DFT results

According to DFT-HSE06, Y2Ag2Cd3 in C2/m has a formation energy of -0.32 eV atom⁻¹. At the SCAN+rVV10 level, Mn4Rh4CoIr3Si4 in P-43m (remark: doubtful: it includes the strain energy of another functional's geometry) shows a formation energy of -0.69 eV atom⁻¹. At the optB88-vdW+SOC level, Au2CoSn in F-43m (remark: doubtful: it includes the strain energy of another functional's geometry) shows an energy per atom referenced to the P4/mmm structure of -11.64 meV atom⁻¹. According to PET-OMat-S (machine-learned potential), Ga4Al4AsPSb6 in Cm (at 3 GPa) has an average volume per atom of 26.8 Å³ per atom. At the DFT-r2SCAN level, Al3B2Sb5 in I-4m2 shows an average volume per atom of 24.7 Å³ per atom. According to DFT-r2SCAN, rock-salt WC has an average volume per atom of 10.4 Å³ per atom. Experiment gives WC (P-6m2) a volume of 10.32 Å³/atom (diffraction). At the DFT (LDA) level, Ga4NP2Sb in Pm (remark: doubtful: it includes the strain energy of another functional's geometry) shows a formation energy of -0.19 eV atom⁻¹. According to MACE-MPA-0 (machine-learned potential), Ni2PdCuIn2 in P3m1 (remark: without LO-TO splitting) has a highest Γ-point phonon frequency of 197 cm-1. According to DFT-r2SCAN, MgZnLa2Ge2 in Immm has an electronic density of states near the Fermi level (within about 0.2 eV) of 0.470 states/eV per atom, an isotropic shear modulus μ (Hill approximation) of 39.25 GPa, a Hill-averaged Young's modulus of 96.50 GPa, a ν_VRH of 0.229, a longitudinal sound velocity vl (polycrystalline) of 4.368 km/s and a speed of sound (shear waves, polycrystal) of 2.588 km/s. According to DFT (LDA), V2AlC MAX phase in P63/mmc (-2.4% biaxial strain in the (11-20) plane, other dimensions held) has a calculated VBM–CBM gap of 0.00 eV. Experiment gives unstrained V2AlC (MAX phase, P63/mmc) a band gap of 0 eV (a metal, no gap). At the DFT-PBEsol level, Ba3GeO4 in P4/mmm shows a formation energy of -2.11 eV atom⁻¹. At the DFT (LDA) level, Mg2Be4Se3Te3 in P3m1 shows a calculated VBM–CBM gap of 1.14 eV.